yttrium indium nitride (YIn₃N₄) in Cm by r2SCAN => magnetic moment per atom 0.0 μB per atom
Fe3Co in P-6m2 by r2SCAN => magnetic moment per atom 2.5 μB per atom; vs experimental value: Fe0.75Co0.25 (alloy, Im-3m): saturation moment per atom 2.45 μB (magnetization)
intermetallic Ti₃Zn₂Ga in Cmmm by r2SCAN+rVV10 => magnetic moment per atom 0.0 μB per atom
Si₃As₄ in P4̄3m by r2SCAN => magnetic moment per atom 0.0 μB per atom
chalcopyrite AgGaS₂ in I4̄2d by r2SCAN+rVV10 => magnetic moment per atom 0.0 μB per atom
erbium cobalt boride (ErCoB) in P4/nmm by r2SCAN (remark: 4f moments left out) => magnetic moment per atom 0.0 μB per atom
CeB₂C in R3̄m by r2SCAN => magnetic moment per atom 0.0 μB per atom
erythrite (Co₃(AsO₄)₂·8H₂O) by r2SCAN+U+rVV10 (remark: the magnetic order is undecided) => magnetic moment per atom 0.1 μB per atom
intermetallic ThCu₂Sn in P6₃/mmc by r2SCAN => magnetic moment per atom 0.0 μB per atom
NaIr(SO₄)₂ in C2/m by r2SCAN+rVV10 => magnetic moment per atom 0.0 μB per atom
ThPS in P4/nmm by r2SCAN => magnetic moment per atom 0.0 μB per atom
intermetallic TiTa₂Fe₈Al in P3m1 by r2SCAN => magnetic moment per atom 1.3 μB per atom
intermetallic W₇Cr in Im3̄m by OFR2 => magnetic moment per atom 0.0 μB per atom
Ba₂P₂Se₆ in P2₁/c by r2SCAN => magnetic moment per atom 0.0 μB per atom
Hf4TaOs5 in P4/mmm by r2SCAN => magnetic moment per atom 0.0 μB per atom
Ag2BeSnSe4 in I-42m by r2SCAN+rVV10 => magnetic moment per atom 0.0 μB per atom